At the r2SCAN meta-GGA level, tetragonal Zn2PS4 (I-42m) shows a formation energy of -0.5 eV/atom.

At the r2SCAN meta-GGA level, SrCu2Al3 (P6/mmm) shows a formation energy of -0.3 eV/atom.

At the SCAN level, orthorhombic Ag2BaSiTe4 (I222) (remark: doubtful: it includes the strain energy of another functional's geometry) shows a formation energy of -0.6 eV/atom.

According to r²SCAN+SOC, orthorhombic Mo4Nb3Ta (Pmmm) has a formation energy of -0.2 eV/atom.

At the HSE06+D3(BJ) level, trigonal Ga3InTe2S2 (P3m1) shows a formation energy of -0.5 eV/atom.

According to r2SCAN meta-GGA, Ta2Mo3W (Cmmm) has a formation energy of -0.2 eV/atom.

At the r2SCAN meta-GGA level, monoclinic GaCuAg2F6 (C2/m) shows a formation energy of -1.9 eV/atom.

At the r²SCAN+D3(BJ)-ATM level, CsRb2KAu2Bi2 (Pm) (remark: doubtful: it includes the strain energy of another functional's geometry) shows a formation energy of -0.5 eV/atom.

At the r²SCAN+rVV10 level, rhombohedral NiIrSr2 (R3m) shows a formation energy of -0.2 eV/atom.

At the HSE06 hybrid DFT level, cubic HfMg6O8 (Fm-3m) shows a formation energy of -2.8 eV/atom.

According to MACE-MPA-0 (machine-learned potential), tetragonal LuSbSe (I4/mmm) has a formation energy of -1.2 eV/atom.

At the r2SCAN meta-GGA level, cubic PtHfSi (F-43m) shows a formation energy of -1.1 eV/atom.

At the MACE-MPA-0 (machine-learned potential) level, hexagonal CuCNSe (P6_3mc) shows a formation energy of 0.2 eV/atom.

At the HSE06 hybrid DFT level, monoclinic BiCd2MgClI2 (Pm) shows a formation energy of -0.7 eV/atom.

At the HSE06 hybrid DFT level, Al5BiAs2Se3 (Pmm2) shows a formation energy of -0.6 eV/atom.

According to r2SCAN meta-GGA, Ta3Pd2 (I4/mmm) has a formation energy of -0.3 eV/atom.

According to HSE06 hybrid DFT, orthorhombic Zr2N (Pnnm) has a formation energy of -1.3 eV/atom.

At the PET-MAD-S 1.6 (machine-learned potential) level, tetragonal CdTe (P4_2/mnm) shows a formation energy of -0.5 eV/atom. Experimentally, CdTe (F-43m) has a formation enthalpy of -101 kJ/mol (at 298 K, by metal solution calorimetry).

At the MS-PBEl level, CaLa2PtAl3Ge2 (Amm2) shows a formation energy of -0.8 eV/atom.

At the DFT (PBEsol) level, ScNbRu4 (F-43m) shows a formation energy of -0.2 eV/atom.

According to r2SCAN meta-GGA, orthorhombic GaLa3Mg2 (Cmmm) has a formation energy of -0.3 eV/atom.

At the HSE06 hybrid DFT level, CaMn2Bi2 (P-3m1) (remark: not the ground state) shows a formation energy of -0.4 eV/atom.

At the rVV10 level, Ag2Ga2STe3 (P3m1) shows a formation energy of -0.1 eV/atom.

According to WC, BaAg2Se2 (I4/mmm) has a formation energy of -0.9 eV/atom.